DFT results

Formula; Symmetry; System; Method; Average volume per atom [A^3/atom]; expt.
PtBe; P4/mmm, no. 123; -; DFT (r2SCAN); 11; -
LaOs2B2; P6_222, no. 180; -; r2SCAN+rVV10; 15; -
Pb2Sc4HfO12; P1, no. 1; -; DFT (r2SCAN); 12; -
TlPa3O8; P-3m1, no. 164; -; r2SCAN+rVV10; 15; -
Al2SiS2; R-3m; -; r2SCAN+D4; 22; -
In4SnSe4; I-4; -; r2SCAN+rVV10; 31; -
β-MoO3; P2_1/c, no. 14; -; hybrid DFT (HSE06); 14; MoO3 (Pnma): volume 12.69 Å³/atom (diffraction)
Hf3Hg2C2; R-3m, no. 166; -; DFT (r2SCAN); 17; -
ScTiC; R-3m, no. 166; -; DFT (r2SCAN); 15; -
Mg16TcSb7N24; Pm; -; HSEsol; 13; -
Zn15GeTe16; I-43m, no. 217; -; r2SCAN+rVV10; 29; -
MnSn2O5; Cc, no. 9; -; hybrid DFT (HSE06); 12; -
Sc3MoO7; C222_1, no. 20; -; r2SCAN+U; 11; -
ScCu4Al; F-43m, no. 216; -; DFT (LDA); 13; -
WMo3N4; P6_3mc, no. 186; spin polarisation off; DFT (r2SCAN); 10; -
BaLaScRuSiO3; P4/nmm; -; DFT (r2SCAN); 17; -
YZrN2; P4/nmm, no. 129; -; DFT (r2SCAN); 13; -
Ra3SiO5; I4/mcm, no. 140; -; DFT (r2SCAN); 18; -
Ni11Au6Si; P-3, no. 147; -; DFT (r2SCAN); 13; -
InNHF; Pca2_1, no. 29; -; HSE06+D3; 11; -
AgRe8Te8Se8Cl31; P1; -; HSE06+D3; 26; -
NaCaZrNbO6; P2_1, no. 4; -; DFT (r2SCAN); 12; -
Bi2CuO4; P-1, no. 2; -; r2SCAN+U+rVV10; 14; Bi2CuO4 (P4/ncc): volume 14.96 Å³/atom (75 K, diffraction)
Nb4N5; P-3m1, no. 164; -; DFT (r2SCAN); 11; Nb4N5 (I4/m): volume 11.28 Å³/atom (diffraction)